Simulation summary

## NH₄PdCl₃ (space group P4̄m2)
HSE06 results
calculated smallest direct gap: 2.04 eV

## TaVF6 (space group R-3m)
HSE06 results
calculated smallest direct gap: 2.30 eV

## C₃₄H₄₄ (space group P1̄)
HSE06 results
calculated smallest direct gap: 2.08 eV
calculated Eg (with SOC): 2.08 eV

## La₅YP₆ (space group C2/m)
HSE06 results
calculated smallest direct gap: 0.50 eV
calculated Eg (with SOC): 0.00 eV

## Cs₂CoI₅ (space group I4mm)
HSE06 results
calculated smallest direct gap: 0.46 eV

## YAgP₂S₆ (space group P3̄1c)
HSE06 results
calculated smallest direct gap: 3.21 eV
calculated Eg (with SOC): 3.12 eV

## Ba₃V₂Se₃S₄ (space group P6₃)
HSE06 results
calculated smallest direct gap: 1.75 eV

## TlSr₂SbO₆ (space group P2₁/c)
HSE06 results
calculated smallest direct gap: 2.41 eV
calculated Eg (with SOC): 2.40 eV
calculated minimum direct band gap with spin-orbit coupling: 2.40 eV

## MgHg₂S₃ (space group Cmc2₁)
HSE06 results
calculated smallest direct gap: 1.75 eV
calculated Eg (with SOC): 1.74 eV
calculated minimum direct band gap with spin-orbit coupling: 1.74 eV

## BaTeO₃ (space group P2₁/c)
HSE06 results
calculated smallest direct gap: 5.17 eV
calculated Eg (with SOC): 5.14 eV
calculated minimum direct band gap with spin-orbit coupling: 5.15 eV
expt.: smallest direct gap = 4.3 eV (powder, diffuse reflectance), band gap = 4.2 eV (powder, diffuse reflectance)

## TlC6OF5 (space group P-1)
HSE06 results
calculated smallest direct gap: 3.76 eV
calculated Eg (with SOC): 3.54 eV
calculated minimum direct band gap with spin-orbit coupling: 3.68 eV

## PbInTiI6 (space group P1)
HSE06 results
calculated smallest direct gap: 1.96 eV
calculated Eg (with SOC): 1.89 eV